According to HSE06@PBE, tetragonal ZrHfSi2O8 (I-4m2) has a calculated energy band gap of 6.97 eV. According to LDA, rhombohedral AgLi4F5 (R-3m) (+1% biaxial strain parallel to (0001)) has a volume of 8.8 Å³ per atom. At the WC level, AlB2-type VB2 (P6/mmm) (-1.6% uniaxial strain along [1-100]) shows a DOS within ~0.2 eV of EF of 0.414 states/eV per atom and a ⟨vF⟩ of 4.823 10⁵ m/s. According to SevenNet-0 (machine-learned potential), hexagonal ScTlS2 (P63/mmc) has a formation energy from the elements of -1.39 eV atom⁻¹. At the PET-MAD-S 1.6 (machine-learned potential) level, a sheet of WVSe2Te2 (+6% uniaxial strain along a shortest lattice vector) shows an E_strained − E_unstrained of 22.93 meV atom⁻¹ and a uniaxial stress (tension positive) of 3.396 N/m. At the LDA level, MgSnN2 (R3m) shows a formation energy from the elements of -0.47 eV atom⁻¹. According to LDA, tetragonal Ti2LaKO6 (P4/mmm) (under uniaxial strain of -1.5% in the [100] direction) has a calculated energy band gap of 1.87 eV. According to SevenNet-0 (machine-learned potential), rhombohedral PdFe (R-3m) has a Voigt–Reuss–Hill shear modulus of 49.53 GPa, a Hill-averaged Young's modulus of 129.0 GPa, a stiffness matrix element C11 of 153.8 GPa, a stiffness matrix element C12 of 40.11 GPa, a stiffness matrix element C13 of 69.20 GPa and a stiffness matrix element C33 of 442.0 GPa. At the LDA level, monoclinic VInP2Cl2 (Pm) (-0.5% biaxial strain parallel to (100)) shows a net magnetic moment μ of 0.33 Bohr magnetons per atom. At the revTPSS level, monoclinic Nb3AsP2 (Cm) (Cm configuration, 50% heteroatomic pairs) shows a calculated energy band gap of 0.00 eV. At the PBE level, tetragonal AuNaCs2Cl6 (I4/mmm) shows a calculated smallest valence-to-conduction band gap at the same k-point of 1.007 eV. According to PBE+U, orthorhombic Mn3SnNa2O8 (Cmc21) has a largest single-site spin moment (m_max) of 3.900 Bohr magnetons. According to PET-OMat-S (machine-learned potential), rhombohedral PbSiAs2 (R3m) (remark: doubtful: it includes the strain energy of another functional's geometry) has a formation energy from the elements of 0.09 eV atom⁻¹. According to LDA, tetragonal SnPb (I-4m2) has a DOS within ~0.2 eV of EF of 0.587 states/eV per atom and a ⟨vF⟩ of 11.47 10⁵ m/s. At the PBEsol level, orthorhombic TiZrPb2O6 (Pmm2) (under uniaxial strain of -1.5% in the [100] direction) shows an E_strained − E_unstrained of 1.433 meV atom⁻¹ and a uniaxial stress (tension positive) of -2.190 GPa. At the PET-MAD-S 1.6 (machine-learned potential) level, monoclinic NbLaBa2O6 (C2/m) (+2% biaxial strain parallel to (100)) shows an E_strained − E_unstrained of 9.837 meV atom⁻¹ and an avg. in-plane stress (+ = tension) of 4.738 GPa. According to PBE, ferroelectric TaLiO3 (R3c) has a lattice parameter a of 5.192 angstrom, a cell length c of 13.92 angstrom, a mass density of 7.232 g/cm³ and a mean nearest-neighbour distance of 1.952 angstrom. Experimentally, it has a = 5.154, c = 13.781 Å (298 K, melt Ta/Li ratio 0.95) and a density of 7.45 g/cm³ (trigonal, single crystal, 298 K). At the PBEsol level, rhombohedral MoSnNa2O6 (R-3) shows a mass density of 5.056 g/cm³, a mean nearest-neighbour distance of 2.012 angstrom, a lattice parameter a of 5.481 angstrom, a cell length c of 13.51 angstrom and an average nearest-neighbor distance at the 6-coordinate Mo site of 1.909 angstrom. According to r2SCAN, monoclinic Al3Sc2B3N8 (Pm) has a mass density of 3.445 g/cm³, a mean nearest-neighbour distance of 1.720 angstrom, a lattice parameter a of 5.440 angstrom, a b lattice parameter of 3.007 angstrom, a cell length c of 9.292 angstrom and a lattice parameter β (conventional cell) of 90.06 degrees. At the PET-OMat-S+D3(BJ) (machine-learned potential) level, trigonal ZrS2 (P-3m1) shows a volume of 21.8 Å³ per atom. At the PBEsol level, Sr2HfTiO6 (Amm2) (+1.5% biaxial strain in the (001) plane) shows an E_strained − E_unstrained of 5.649 meV atom⁻¹ and an avg. in-plane stress (+ = tension) of 4.551 GPa. According to MACE-MPA-0 (machine-learned potential), a 2D slab of ZrTe2 has a minimum optical phonon frequency ω_min at the Γ point (imaginary modes negative) of 96.55 cm-1. At the Stillinger-Weber (force field) level, a sheet of WS2 (+4.5% uniaxial strain along a shortest lattice vector) (remark: without LO-TO splitting) shows a highest Γ-point phonon frequency of 486 cm-1. At the PBEsol level, HoAgS2 (I41/amd) shows a net magnetic moment μ of 0.96 Bohr magnetons per atom. According to PBE, orthorhombic Sn2FeMn5 (Amm2) (+2.4% biaxial strain parallel to (010)) has a lattice parameter a of 4.404 angstrom, a b lattice parameter of 5.367 angstrom, a cell length c of 9.642 angstrom, a mass density of 8.276 g/cm³, a mean nearest-neighbour distance of 2.513 angstrom and a shortest bond length from Fe to its first coordination sphere of 2.440 angstrom. At the revTPSS level, rhombohedral GaAlNd2O6 (R-3) (+3% biaxial strain parallel to (0001)) shows a net magnetic moment μ of 0.60 Bohr magnetons per atom. At the PBE level, TiTa (Cmmm) (-1% biaxial strain in the (010) plane) shows a lattice parameter a of 3.253 angstrom, a b lattice parameter of 4.692 angstrom, a cell length c of 4.590 angstrom, a mass density of 10.85 g/cm³, a mean nearest-neighbour distance of 2.813 angstrom and a shortest bond length from Ti to its first coordination sphere of 2.813 angstrom. At the PBEsol level, TiN ([110]–[001] shear strain: +5.4%) shows a DOS within ~0.2 eV of EF of 0.420 states/eV per atom and a ⟨vF⟩ of 7.002 10⁵ m/s. At the revPBE level, trigonal ordered W0.25Mo0.75N (P-3m1) (under uniaxial strain of -1.5% in the [0001] direction) shows a DOS within ~0.2 eV of EF of 0.369 states/eV per atom. According to HSE06, trigonal BiI3 (P-31m) has a calculated smallest valence-to-conduction band gap at the same k-point of 2.744 eV. Experimentally, BiI3 (R-3) has a smallest direct gap of 1.96 eV (single crystal, spectroscopic ellipsometry). According to PBEsol, monoclinic IrTiHf2Si4 (Pm) (under uniaxial strain of -2.25% in the [010] direction) has a calculated energy band gap of 0.00 eV. At the PW91 level, a 2D slab of SnHfS4 shows an E_vac − E_CBM of 6.26 eV.